{"formula": "monoclinic silver copper sulfide (AgCuS6)", "sg": "C2/m", "xc": "LDA", "density of electronic states g(E) within roughly 0.2 eV on either side of the Fermi level [states/eV per atom]": 0.344}
{"formula": "tetragonal Cr-Rh compound Cr3Rh4", "sg": "I4/mmm", "case": "+3% biaxial strain in the (001) plane, other dimensions held", "xc": "v2-sregTM", "theoretical electronic band gap [eV]": 0.00}
{"formula": "tetragonal potassium silver carbide (KAgC2)", "sg": "P42/mmc", "xc": "PBEsol", "remark": "doubtful: two programs disagree under PBEsol", "cell volume per atom [Å^3/atom]": 24.0}
{"formula": "orthorhombic Au-In compound AuIn", "sg": "Pnma", "case": "+3.6% uniaxial strain along [100]", "measured": "unstrained AuIn (phase not stated): band gap 0 eV (a metal, no gap)", "xc": "PBEsol+D3(BJ)", "theoretical electronic band gap [eV]": 0.00}
{"formula": "orthorhombic niobium carbide (Nb3C4)", "sg": "Immm", "xc": "r2SCAN", "ΔHf [eV per atom]": 0.23}
{"formula": "monoclinic C6H4BrNO", "sg": "P21/c", "case": "at 4 GPa", "measured": "C6H4BrNO (P21/c) at ambient pressure: volume 12.52 Å³/atom (290 K, diffraction)", "xc": "rVV10", "cell volume per atom [Å^3/atom]": 9.9}
{"formula": "orthorhombic Ti-Ir-Al compound Ti5Ir6Al", "sg": "Immm", "xc": "PBEsol", "cell volume per atom [Å^3/atom]": 14.4}
{"formula": "monoclinic GeBiSbTe4", "sg": "Cm", "case": "-1.2% biaxial strain in the (100) plane", "measured": "unstrained GeBiSbTe4 (trigonal, R-3m): band gap 0.2 eV", "xc": "r2SCAN+rVV10", "theoretical lowest direct band-gap energy E_dir [eV]": 0.366}
{"formula": "MgNi2O5", "sg": "Cmcm", "case": "no spin", "xc": "PBEsol", "cell volume per atom [Å^3/atom]": 12.6}
{"formula": "A15 V3Ga", "case": "spins ferromagnetic", "xc": "LDA", "density of electronic states g(E) within roughly 0.2 eV on either side of the Fermi level [states/eV per atom]": 1.850}
{"formula": "tetragonal manganese iron cobalt nitride (Mn2FeCoN4)", "sg": "I-4", "xc": "PBEsol", "cell volume per atom [Å^3/atom]": 9.2}
{"formula": "calcium ferrite-type CaAl2O4", "case": "at 12 GPa", "xc": "HSE06", "effective mass of electrons [m_e]": 0.78}